Task: estimate the GGA-PBEsol result for KCo2SbAs [I4mm] (-0.75% uniaxial strain along [001]).
Answer: lattice constant a 3.797 Å, cell length c 14.17 Å, density ρ 5.750 g/cm³, mean nearest-neighbour (NN) spacing 2.522 Å, distance from antimony to the closest atom in its first coordination shell 2.469 Å and first-shell Sb bond distance (max.) 2.469 Å

Task: estimate the GGA-PBE result for ScMnSi [P-62m] (spins ferromagnetic).
Answer: formation enthalpy -0.6 eV per atom

In experiments on NbP (I41md) at ambient pressure, the band gap is 0 eV (a metal, no gap).
Task: estimate the HSE result for tetragonal NbP [No. 109] (under an applied pressure of 2.5 GPa) (remark: doubtful: the step to a band edge, which was taken from another method's bands, may not hold here).
Answer: calculated bandgap 0.0 eV

Task: estimate the PBE+D3(BJ) result for monoclinic SSeW [No. 6] (-1.2% biaxial strain parallel to (001)).
Answer: lattice constant a 5.498 Å, unit-cell edge length b 3.177 Å, cell length c 12.57 Å, density ρ 8.922 g/cm³, mean nearest-neighbour (NN) spacing 2.442 Å and distance from sulfur to the closest atom in its first coordination shell 2.395 Å

Task: estimate the rev-vdW-DF2 result for tetragonal CuO6Sn5 [No. 99].
Answer: lattice constant a 3.842 Å, cell length c 13.93 Å, density ρ 6.085 g/cm³, mean nearest-neighbour (NN) spacing 2.171 Å, distance from oxygen to the closest atom in its first coordination shell 1.954 Å and first-shell O bond distance (max.) 2.262 Å

Q: What does PET-OMat-S (machine-learned potential) give for trigonal SSeZn2 [No. 156] (+2% biaxial strain parallel to (0001))?
A: The V/N is 23 A^3/atom.

Q: What does GGA-PBE give for cubic Ga4Mn [No. 229] (uniaxially strained by +1.5% along [111]) (remark: doubtful)?
A: The electronic density of states near the Fermi level (within about 0.4 eV) is 0.351 states/eV per atom.

Task: estimate the GGA-PBEsol result for monoclinic Si3Sn2 [No. 12].
Answer: V/N 25 A^3/atom

Q: What does GGA-PBE give for tetragonal MgO6Sr2W [No. 87] (-1.2% biaxial strain parallel to (001))?
A: The strain energy is 2.826 meV per atom and the mean in-plane normal stress in the tension-positive convention is -2.777 GPa.

Measurements on unstrained CdSe (hexagonal, P63mc) find a band gap of 1.7 eV.
Q: What does PBE+D3 give for wurtzite CdSe (uniaxially strained by +3% along [0001])?
A: The calculated bandgap is 0.5 eV.

Task: estimate the PBE+U result for monoclinic Li4O6SbV [No. 15].
Answer: calculated band gap on the k-point mesh, which may exceed the true gap (0 if below 0.1 eV) 2.12 eV

Q: What does MACE-MPA-0 (machine-learned potential) give for rhombohedral AsKOSi [No. 160] (remark: doubtful: it relaxed to a cell whose proportions differ from the given one's by over 8%; without LO-TO splitting)?
A: The highest phonon wavenumber at q = 0 (without LO–TO splitting) is 1082 cm⁻¹.

Q: What does GGA-PBEsol give for cubic LaNaO6TaTi [No. 216]?
A: The formation enthalpy is -3.0 eV per atom.

Task: estimate the r2SCAN+rVV10 result for CuAu-ordered AlGaN2.
Answer: calculated bandgap 3.1 eV

Q: What does GGA-PBE give for monoclinic LuO8Ta2Y [No. 3]?
A: The V/N is 12 A^3/atom.

Task: estimate the PET-OMAD-S+D3(BJ) (machine-learned potential) result for cubic CsI6RbSn [No. 216] (uniaxially strained by +1.5% along [111]).
Answer: strain energy 0.800 meV per atom and uniaxial tensile stress (negative in compression) 0.432 GPa